formula; symmetry; method; remark; formation energy [eV per atom]; measured
Cd₂Hg₂SeTe₃; Pmm2, #25; PBE; -; -0.3; -
CrHfO₆Sr₂; Fm-3m, #225; r2SCAN+rVV10; doubtful: it includes the strain energy of another functional's geometry; -3.3; -
vacancy-ordered double perovskite Rb2TiCl6; Fm-3m; PET-OMAD-S (machine-learned potential); -; -1.9; formation enthalpy = -1767 kJ/mol
GeSe; P6₃/mmc, #194; PET-OMat-S (machine-learned potential); doubtful: it includes the strain energy of another functional's geometry; -0.2; GeSe (Pnma): formation enthalpy = -50.3 kJ/mol (298.15 K)
Ge₃SiSn₂; P3m1, #156; PBE; -; 0.1; -
Hf₂O₆RbSc; Amm2, #38; MACE-MPA-0+D3(BJ) (machine-learned potential); -; -3.3; -
BP; P6₃/mmc, #194; AM05; doubtful: it includes the strain energy of another functional's geometry; 0.0; BP (F-43m): formation enthalpy = -115 kJ/mol (give or take 0.024, from β-rhombohedral boron and white phosphorus, at 298 K, by fluorine combustion calorimetry)
MgY4ScRh2; R-3m; PBE; -; -0.3; -
Al₄As₂NP; Cm, #8; PBE+D2; doubtful: it includes the strain energy of another functional's geometry; -0.5; -
Fe₂GeO₇Sr₂; P2₁, #4; PBE+U; -; -2.4; -
CoFe₄Ni₂Pd; Amm2, #38; PET-OMat-S (machine-learned potential); -; 0.0; -
Mo₂TaTe₈W; Pm, #6; LDA; doubtful: it includes the strain energy of another functional's geometry; -0.2; -
AlGa₂P₂Sb; Imm2, #44; r2SCAN; -; -0.4; -
PdRu₄Si; P-6m2, #187; SevenNet-l3i5 (machine-learned potential); -; 0.1; -
SeTeZr; P-6m2, #187; r2SCAN+rVV10; doubtful: it includes the strain energy of another functional's geometry; -1.1; -
Sc₅Sn₃; P6₃/mcm, #193; MACE-MPA-0 (machine-learned potential); -; -0.7; -
CoCu₂F₆; P-3m1, #164; PBE+U; -; -1.9; -
O₄SiTi; P2, #3; LDA; doubtful: it includes the strain energy of another functional's geometry; -3.1; -
LaZn; Pm-3m, #221; SevenNet-l3i5 (machine-learned potential); -; -0.3; formation enthalpy = -60 kJ/mol (give or take 0.053, at 298 K, by solution calorimetry in tin)
Au₂GeLa₂Sn; P3m1, #156; PET-MAD-S 1.6 (machine-learned potential); -; -0.9; -
C₃Ge₅; Pm, #6; PBEsol; -; 0.6; -
S₂Zr; Pca2₁, #29; PBEsol; -; -1.5; S2Zr (P-3m1): formation enthalpy = -135.3 kcal/mol, or -1.956 eV/atom (298 K)
cubic SbTi₃; -; PET-OMat-S (machine-learned potential); -; -0.4; -
AuCu4; R-3m; PBEsol; -; 0.1; -
MoReS₄; P-6m2, #187; LDA; doubtful: it includes the strain energy of another functional's geometry; -0.8; -
N₅Ta₂Ti₂V; I4mm, #107; PBEsol; -; -1.5; -
CdMnSeTe; Cm, #8; PBE; doubtful: it includes the strain energy of another functional's geometry; -0.4; -
O₄SnTi; C2, #5; PBEsol; -; -2.2; -
Co₆In₂Mn₃Sb; P-3m1, #164; PET-OMat-S (machine-learned potential); -; 0.0; -
TiWCo4; F-43m; PBE; -; -0.1; -
Nb₃SbSnZr₃; R3, #146; PBEsol; -; -0.3; -
W8CoNiSi2; P422; MACE-MPA-0 (machine-learned potential); -; -0.1; -